Crystal & Symmetry & Case & Functional & Result & experiment \\
\hline
CuAu-ordered In0.5Ga0.5Sb & No. 115 & - & PET-MAD-S 1.6 (machine-learned potential) & elastic stiffness constant C44 31.63 GPa; Poisson's ratio (Hill) 0.270; Vickers hardness H_V from an empirical formula 3.623 GPa; polycrystalline longitudinal sound velocity 3.699 km s⁻¹; polycrystalline shear wave velocity 2.076 km s⁻¹; Debye temperature from elastic constants 216.8 K & - \\
Bi3Fe3S8 & R-3m & - & MACE-MPA-0 (machine-learned potential) & elastic stiffness constant C44 24.76 GPa & - \\
trigonal Ga4AlBN6 & No. 156 & - & PET-MAD-S 1.6 (machine-learned potential) & elastic stiffness constant C44 97.51 GPa; Poisson's ratio (Hill) 0.335; Vickers hardness H_V from an empirical formula 11.60 GPa; polycrystalline longitudinal sound velocity 7.588 km s⁻¹; polycrystalline shear wave velocity 3.781 km s⁻¹; Debye temperature from elastic constants 580.1 K & - \\
rhombohedral ScGaMgO4 & No. 160 & - & MACE-MPA-0 (machine-learned potential) & elastic stiffness constant C44 68.95 GPa; Poisson's ratio (Hill) 0.318; polycrystalline longitudinal sound velocity 7.570 km s⁻¹; polycrystalline shear wave velocity 3.911 km s⁻¹; Debye temperature from elastic constants 575.8 K & - \\
Li2NbBiO6 & R3 & - & MACE-MPA-0 (machine-learned potential) & elastic stiffness constant C44 17.93 GPa; Poisson's ratio (Hill) 0.327; polycrystalline longitudinal sound velocity 4.556 km s⁻¹; polycrystalline shear wave velocity 2.308 km s⁻¹; Debye temperature from elastic constants 332.4 K & - \\
trigonal Te & - & - & PBE+D3 & elastic stiffness constant C44 37.81 GPa; Poisson's ratio (Hill) 0.222; polycrystalline longitudinal sound velocity 2.989 km s⁻¹; polycrystalline shear wave velocity 1.788 km s⁻¹; Debye temperature from elastic constants 183.4 K & C44 = 31.2 GPa (trigonal, single crystal, constant electric field), Poisson's ratio = 0.33 (hexagonal), longitudinal speed of sound = 2610 m/s, or 2.61 km/s, transverse speed of sound = 1.41 km/s (polycrystal, 98% dense, ultrasonic pulse-echo), Debye temperature = 153 K (low-temperature value) \\
K2CdZnAs2 & P-6m2 & - & GGA-PBEsol & elastic stiffness constant C44 13.47 GPa & - \\
rhombohedral ordered Mg0.5Zn0.5Se & No. 160 & - & MACE-MPA-0+D3(BJ) (machine-learned potential) & elastic stiffness constant C44 16.95 GPa; Poisson's ratio (Hill) 0.339; polycrystalline longitudinal sound velocity 4.461 km s⁻¹; polycrystalline shear wave velocity 2.204 km s⁻¹; Debye temperature from elastic constants 253.7 K & - \\
ZrGeN2 & P4/mmm & - & MACE-MPA-0 (machine-learned potential) & elastic stiffness constant C44 17.02 GPa; Poisson's ratio (Hill) 0.354; polycrystalline longitudinal sound velocity 5.772 km s⁻¹; polycrystalline shear wave velocity 2.742 km s⁻¹; Debye temperature from elastic constants 398.2 K & - \\
trigonal InAl2As3 & No. 156 & same cell size and shape as InAl2Sb3 & PET-OMAD-S (machine-learned potential) & elastic stiffness constant C44 24.35 GPa; Poisson's ratio (Hill) 0.036; polycrystalline longitudinal sound velocity 3.898 km s⁻¹; polycrystalline shear wave velocity 2.704 km s⁻¹; Debye temperature from elastic constants 279.1 K & - \\
tetragonal ordered Al0.5Ga0.5N & No. 123 & same cell size and shape as ScGaN2 & GGA-PBEsol & elastic stiffness constant C44 199.6 GPa & - \\
tetragonal Ba2TiPbO6 & No. 123 & - & SevenNet-l3i5 (machine-learned potential) & elastic stiffness constant C44 73.16 GPa; Poisson's ratio (Hill) 0.237; polycrystalline longitudinal sound velocity 5.619 km s⁻¹; polycrystalline shear wave velocity 3.301 km s⁻¹; Debye temperature from elastic constants 443.8 K & - \\
TaNbN2 & P-6m2 & - & PET-OMat-S (machine-learned potential) & elastic stiffness constant C44 183.8 GPa & - \\
tetragonal AgNaO & No. 123 & - & GGA-PBEsol & elastic stiffness constant C44 20.26 GPa; Poisson's ratio (Hill) 0.266; polycrystalline longitudinal sound velocity 4.491 km s⁻¹; polycrystalline shear wave velocity 2.537 km s⁻¹; Debye temperature from elastic constants 337.2 K & - \\
IrCuAl2 & P4/mmm & - & PET-OMat-S (machine-learned potential) & elastic stiffness constant C44 99.77 GPa & - \\
rhombohedral ordered In0.2Al0.8N & No. 166 & - & SevenNet-l3i5 (machine-learned potential) & elastic stiffness constant C44 111.8 GPa; Poisson's ratio (Hill) 0.286; polycrystalline longitudinal sound velocity 9.103 km s⁻¹; polycrystalline shear wave velocity 4.984 km s⁻¹; Debye temperature from elastic constants 786.1 K & - \\
trigonal TaSi3C4 & No. 156 & - & PET-OMAD-S (machine-learned potential) & elastic stiffness constant C44 59.40 GPa; Poisson's ratio (Hill) 0.281; polycrystalline longitudinal sound velocity 7.826 km s⁻¹; polycrystalline shear wave velocity 4.318 km s⁻¹; Debye temperature from elastic constants 638.8 K & - \\
rhombohedral InBSb2 & No. 160 & - & PET-OMat-S (machine-learned potential) & elastic stiffness constant C44 18.22 GPa; Poisson's ratio (Hill) 0.352; Vickers hardness H_V from an empirical formula 2.320 GPa; polycrystalline longitudinal sound velocity 3.376 km s⁻¹; polycrystalline shear wave velocity 1.612 km s⁻¹; Debye temperature from elastic constants 182.4 K & - \\
LaLuAl2O6 & P4/mmm & - & SevenNet-l3i5+D3(BJ) (machine-learned potential) & elastic stiffness constant C44 132.6 GPa; Poisson's ratio (Hill) 0.264; polycrystalline longitudinal sound velocity 6.948 km s⁻¹; polycrystalline shear wave velocity 3.936 km s⁻¹; Debye temperature from elastic constants 598.8 K & - \\
Ga3NAs2 & I-4m2 & - & PET-OMat-S (machine-learned potential) & elastic stiffness constant C44 57.47 GPa; Poisson's ratio (Hill) 0.244; Vickers hardness H_V from an empirical formula 7.295 GPa; polycrystalline longitudinal sound velocity 5.145 km s⁻¹; polycrystalline shear wave velocity 2.992 km s⁻¹; Debye temperature from elastic constants 369.5 K & - \\
D023 TiAl3 & - & - & EAM (force field) & elastic stiffness constant C44 28.03 GPa; Poisson's ratio (Hill) 0.307; polycrystalline longitudinal sound velocity 5.028 km s⁻¹; polycrystalline shear wave velocity 2.655 km s⁻¹; Debye temperature from elastic constants 343.6 K & - \\
tetragonal YH2F & No. 123 & - & PET-MAD-S 1.6 (machine-learned potential) & elastic stiffness constant C44 7.75 GPa & - \\
rhombohedral Bi3GaO6 & No. 146 & - & MACE-MPA-0+D3(BJ) (machine-learned potential) & elastic stiffness constant C44 23.28 GPa; Poisson's ratio (Hill) 0.410; polycrystalline longitudinal sound velocity 3.572 km s⁻¹; polycrystalline shear wave velocity 1.393 km s⁻¹; Debye temperature from elastic constants 191.9 K & - \\
trigonal ordered Sn0.25Si0.75 & No. 156 & - & DFT-LDA & elastic stiffness constant C44 39.92 GPa & - \\